Computed values

At the perturbation theory (r2SCAN) level, Ag2MgGeSe4 (space group I-42m, no. 121) (temperature: 900, bands: hse06, carriers: holes, doping: 19) shows an electronic permittivity, as AMSET was given it of 7.4.
At the PBEsol level, BeGaAlTiO6 (space group Cm, no. 8) (remark: without LO-TO splitting) shows a top optical phonon of 862 cm⁻¹.
At the phonons at Γ and the response to a field (r2SCAN) level, Ag2MgSnSe4 (space group Pc, no. 7) (temperature: 300, bands: hse06, carriers: holes, doping: 19) shows a static permittivity, as AMSET was given it of 9.4 and a polar phonon's effective energy of 23 meV.
At the r2SCAN+rVV10 level, ordered TlSe0.5S0.5(331) (space group Fmmm, no. 69) shows a surface energy of 0.40 J/m².
At the r2SCAN level, Ir2AlSb3Te2 (space group Pc) shows a net moment of 0.00 μB per atom.
At the PBEsol level, ZnZr2WO8 (space group I-42m, no. 121) shows a volume of 10.7 Å³ per atom.
According to r2SCAN+rVV10, Os4Te3Se5 (space group R3) has a bulk modulus of 161 GPa.
At the strained cells' levels (r2SCAN, without spin-orbit coupling) level, ordered In0.25Al0.75Sb (space group P-43m, no. 215) shows an electrons' deformation potential of 0.8 eV.
At the r2SCAN level, PaCuGe (space group P63/mmc, no. 194) shows a root-mean-square Fermi velocity of 1.76 10⁵ m/s.
At the r2SCAN level, NiIrSi(110) (space group Pnma, no. 62) (spin-restricted) shows a work function of 4.97 eV.
At the r2SCAN+rVV10 level, PdBi2 (space group I4/mmm) shows an energy of formation of -0.17 eV per atom.
At the Boltzmann equation in the hybrid HSE06, with Ga's mass set to 15 level, calcite-type gallium borate (space group R-3c, no. 167) (temperature: 300, mass of: Ga, mass: 15.0) shows a mean lattice thermal conductivity at 300 K by the Boltzmann equation in HSE06, with one element's mass changed of 31.47 W/(m K), a lattice thermal conductivity in its best direction at 300 K by the Boltzmann equation in HSE06, with one element's mass changed of 33.37 W/(m K), a lattice thermal conductivity in its worst direction at 300 K by the Boltzmann equation in HSE06, with one element's mass changed of 30.53 W/(m K), a ratio of the best direction's lattice thermal conductivity to the worst's at 300 K by the Boltzmann equation in HSE06, with one element's mass changed of 1.09, a mean lattice thermal conductivity with one isotope of each element at 300 K by the Boltzmann equation in HSE06, with one element's mass changed of 32.01 W/(m K) and a mean width of the phonons, as a share of their frequency, at 300 K by the Boltzmann equation in HSE06, with one element's mass changed of 0.75 %.
At the r2SCANh level, NiAs-type vanadium monotelluride (space group P63/mmc, no. 194) shows a net moment of 0.00 μB per atom.
At the PBEsol level, TiNbRu2 (space group Fm-3m, no. 225) shows a volume of 14.8 Å³ per atom.
At the PBEsol level, La2Zn5Si3 (space group P4mm, no. 99) shows a density of 6.33 g/cm³, an energy above competing phases of 2 meV/atom and a states at Fermi level of 0.22 per eV per atom.
According to r2SCAN+U, Co2Pt3O8 (space group C2/m, no. 12) has an energy of formation of -0.88 eV per atom.
According to r2SCAN+rVV10, Cd2PI (space group I-42d, no. 122) has a density of 5.03 g/cm³, an energy above competing phases of 9 meV/atom and a cohesive energy of 2.26 eV/atom.
According to r2SCAN, TiOsIrAl(110) (space group F-43m, no. 216) has a surface energy of 2.94 J/m².
According to r2SCAN, Reuss's bound at 300 K, WC-type VN (space group P-6m2) has a Reuss bulk modulus at 300 K by r2SCAN of 341.5 GPa. Measurements on VN (Fm-3m) find a bulk modulus of 268 GPa (single crystal, film, Voigt-Reuss-Hill average of measured single-crystal elastic constants).
According to HSE06, Cs2ZnPb (space group P63/mmc, no. 194) has an energy of formation of -0.07 eV per atom.
According to phonons at Γ and the response to a field (r2SCAN), Co3RhSn3Ge3Te6 (space group R-3, no. 148) has a static permittivity, as AMSET was given it of 31.0 and a polar phonon's effective energy of 23 meV.
At the r2SCAN+U level, Tl2Ni2O7 (space group C2, no. 5) shows a volume of 15.0 Å³ per atom.
According to Meep, on r2SCAN with the gap of HSE06, Hf2Ni2GaSb (space group I-42d) has a wire-grid extinction ratio at 365 nm of 53.9 dB and a wire-grid transmittance at 365 nm of 58 %.
According to r2SCAN, the (100) surface of ScTiSbO6 (space group P42nm) has a surface energy of 1.17 J/m².